First-principles data

Within GGA-PBEsol, Pb2CdSnTe4 (R3m) is found to have an atomic volume of 31.1 Å^3/atom.
pyrite-type magnesium ditelluride (Pa-3, no. 205) was studied in GGA-PBEsol, where its atomic volume equals 28.6 Å^3/atom. Experimentally, it has a volume of 28.89 Å³/atom (diffraction).
Within r²SCAN, ordered Hg0.5Cd0.5Se0.5Te0.5 (P-4m2, no. 115) is found to have an atomic volume of 32.2 Å^3/atom.
Within GGA-PBEsol, CuPt2NiAl4 (Cmmm, no. 65) is found to have an atomic volume of 13.3 Å^3/atom.
Within GGA-PBEsol, DyMnSb2 (P4/nmm, no. 129) is found to have an atomic volume of 22.5 Å^3/atom.
IrSbP (P2_1/c, no. 14) (under biaxial strain of +0.8% in the (001) plane) was studied in GGA-PBEsol, where its atomic volume equals 18.6 Å^3/atom.
BaCaMnO4 (I4mm) was studied in HSE, where its atomic volume equals 13.2 Å^3/atom.
Within r²SCAN, W3VN4 (Fmm2, no. 42) is found to have an atomic volume of 9.9 Å^3/atom.